Q: What does MACE-MPA-0 (machine-learned potential) give for Na2GeTeO6 (R-3) (constrained to the Na2TiTeO6 lattice)?
A: The minimum optical phonon frequency ω_min at the Γ point (imaginary modes negative) is 32.17 cm^-1.

Q: What does HSE give for K3ScNb2O8 (P-3m1)?
A: The theoretical energy gap is 5.6 eV.

Q: What does r²SCAN give for CdAlBiTe (R3m)?
A: The mh* (harmonic average over directions) is 0.063 m0.

Q: What does LDA give for VTa2B2 (P4/mbm)?
A: The near-Fermi-level density of states (DOS, window half-width ≈ 0.2 eV) is 0.315 states/eV per atom.

Task: estimate the r²SCAN result for Co2FeGa (P4/mmm) (constrained to the Co2FeAl lattice).
Answer: minimum optical phonon frequency ω_min at the Γ point (imaginary modes negative) 145.8 cm^-1

Q: What does r²SCAN give for geikielite (MgTiO3) (R-3)?
A: The minimum optical phonon frequency ω_min at the Γ point (imaginary modes negative) is 226.9 cm^-1, the directionally averaged lattice thermal conductivity κL at 300 K is 12.45 W/(m K), the in-plane (⊥ c) lattice thermal conductivity at 300 K is 12.76 W/(m K), the c-axis κ_lat at 300 K is 11.82 W/(m K) and the orientation-averaged phonon thermal conductivity at 300 K for isotopically pure material is 12.58 W/(m K).
Experimentally, it has a thermal conductivity of 6.7 W/(m K) (ceramic, 298 K, 1.7% porosity).

Task: estimate the GGA-PBEsol result for BaSrSn2N4 (I-4) (-1% uniaxial strain along [110]) (remark: doubtful).
Answer: low-frequency dielectric constant 17

Task: estimate the WC result for Sc2C3N6 (C2/m).
Answer: theoretical minimum direct band gap 2.027 eV

Task: estimate the r2SCAN+SOC result for ScLaRu2Sn2 (P4mm).
Answer: formation energy -0.6 eV/atom

Task: estimate the HSE result for cubic GaAs (under biaxial strain of -1% in the (110) plane).
Answer: theoretical minimum direct band gap 1.461 eV
Measurements on unstrained GaAs (zincblende, F-43m) find a band gap of 1.43 eV.

Task: estimate the MACE-MPA-0 (machine-learned potential) result for PbMg3TeSSe2 (Cm).
Answer: volume 30 A^3/atom

Task: estimate the GGA-PBEsol result for Al2B3N5 (R3m) (under biaxial strain of -1.5% in the (0001) plane).
Answer: volume 7 A^3/atom

Q: What does vdW-DF3-opt2 give for AlGeTe3 (P-31m)?
A: The theoretical minimum direct band gap is 0.955 eV.

Q: What does GGA-PBEsol give for Zr6WPt (I4/mmm) (uniaxially strained by -2.4% along [110])?
A: The volume is 20 A^3/atom.

Task: estimate the HSE06+D3 result for Sn2SiS2Se4 (P3m1).
Answer: theoretical minimum direct band gap 1.400 eV

Q: What does HISS give for L11 PdPt?
A: The theoretical energy gap is 0.0 eV.

Task: estimate the EV93 result for MgAl2Se4 (P-42m) (remark: doubtful).
Answer: mh* (harmonic average over directions) 0.958 m0

Task: estimate the MACE-MPA-0 (machine-learned potential) result for NiAs-type NbS (under biaxial strain of -3% in the (10-10) plane).
Answer: volume 15 A^3/atom
Experiment gives unstrained NbS (P63/mmc) a volume of 15.42 Å³/atom (diffraction).

Q: What does optPBE-vdW give for Na2Pd3O4 (Immm)?
A: The volume is 13 A^3/atom.

Task: estimate the r2SCAN+SOC result for TaTiWMo (P4mm).
Answer: volume 16 A^3/atom

Task: estimate the GGA-PBEsol result for SrCu3O4 (Cmmm) (uniaxially strained by -1.5% along [010]).
Answer: near-Fermi-level density of states (DOS, window half-width ≈ 0.2 eV) 0.321 states/eV per atom, spin polarisation near the Fermi level -0.78 % and maximum local spin moment 0.160 μB

Q: What does GGA-PBEsol give for MgCdAl4O8 (F-43m)?
A: The volume is 10 A^3/atom.

Q: What does GGA-PBEsol give for CrB-type HfNi?
A: The near-Fermi-level density of states (DOS, window half-width ≈ 0.2 eV) is 0.645 states/eV per atom, the average electron speed at the Fermi level is 3.373 10⁵ m/s, the orientationally averaged unscreened plasma frequency is 3.934 eV and the direction-averaged ρλ is 13.53 10⁻¹⁶ Ω m².

Task: estimate the GGA-PBEsol result for MgBi2O4 (C2/m).
Answer: low-frequency dielectric constant 29

Task: estimate the GGA-PBEsol result for Cd2HgZnSeS3 (Pmm2).
Answer: mh* (harmonic average over directions) 0.181 m0, G_Hill 19.49 GPa, isotropic Young's modulus in the Voigt–Reuss–Hill (VRH) scheme 52.92 GPa, maximum phonon frequency at Γ (simulation cell) 298.1 cm^-1, excess enthalpy over a mechanical mixture of Pmm2 Cd2HgZnSe4 and Pmm2 Cd2HgZnS4 5.766 meV/atom and Hill-averaged Poisson ratio 0.358

Q: What does rVV10 give for MoZr3STe7 (P3m1)?
A: The formation energy is -0.7 eV/atom.

Q: What does HSE give for MnPt8 (I4/mmm)?
A: The theoretical energy gap is 0.0 eV.

Task: estimate the HSE result for TiNbPtAl3 (Amm2) (remark: without LO-TO splitting).
Answer: highest Γ-point phonon frequency 370 cm^-1

Q: What does mBEEF give for YHfZr2 (P4/mmm)?
A: The volume is 24 A^3/atom.

Task: estimate the MACE-MPA-0+D3(BJ) (machine-learned potential) result for Cs2SnSe3 (Cmcm).
Answer: minimum optical phonon frequency ω_min at the Γ point (imaginary modes negative) 13.40 cm^-1

Task: estimate the r²SCAN result for YAuS2 (P2/m).
Answer: volume 23 A^3/atom

Q: What does r2SCAN+D3(BJ) give for TiPt2Se4Te2 (P-3m1) (uniaxially strained by +2% along [11-20])?
A: The minimum optical phonon frequency ω_min at the Γ point (imaginary modes negative) is 26.09 cm^-1.